PBE predicts that a (1 1 0) slab of B2 RuAl (6.3 Å film) has a density of states within about 0.2 eV of the Fermi level of 0.964 states/eV per atom.
PBEsol gives Ba2CaB2O6 (C2/m, #12) a volume of 13.7 Å³ per atom. Experiment gives it a volume of 13.76 Å³/atom (diffraction).